DFT results

SnSi4CGe4 in No. 160, at a pressure of 3 GPa; vdW-DF2; volume: 22.0 A^3/atom
Heusler MnCo2Ga; DFT (PBE); volume: 11.7 A^3/atom
β-Zn2P2O7; DFT (PBE); volume: 11.2 A^3/atom; vs measured: Zn2P2O7 (C2/c): volume 11.02 Å³/atom (350 K, diffraction)
Ge5SiN8 in No. 166, biaxial ε∥ = -1.6%, (0001) plane; DFT (PBEsol); volume: 9.4 A^3/atom
RbLuF4 in No. 166; PET-MAD-S 1.6 (machine-learned potential); volume: 16.3 A^3/atom
ScAlN2 in No. 160; DFT-LDA; volume: 12.1 A^3/atom
PdS2 in Pbca, -1.6% biaxial strain in the (001) plane; vdW-DF-C09; volume: 17.7 A^3/atom; vs measured: unstrained PdS2 (Pbca): volume 18.99 Å³/atom (diffraction)
Mn2SeTe in No. 115; MACE-MPA-0 (machine-learned potential) (remark: not the ground state); volume: 29.6 A^3/atom
CaAgCoAs2 in I-4m2, -0.75% biaxial strain in the (110) plane; DFT (PBEsol) (remark: not the ground state); volume: 18.0 A^3/atom
GaAl2As3 in No. 156, uniaxial strain ε = +1.6% along [1-100]; PET-OMAD-S+D3(BJ) (machine-learned potential); volume: 22.3 A^3/atom
MoCoNi in No. 156; DFT (PBEsol); volume: 12.1 A^3/atom
KScCuO3 in No. 44; SevenNet-0 (machine-learned potential); volume: 12.6 A^3/atom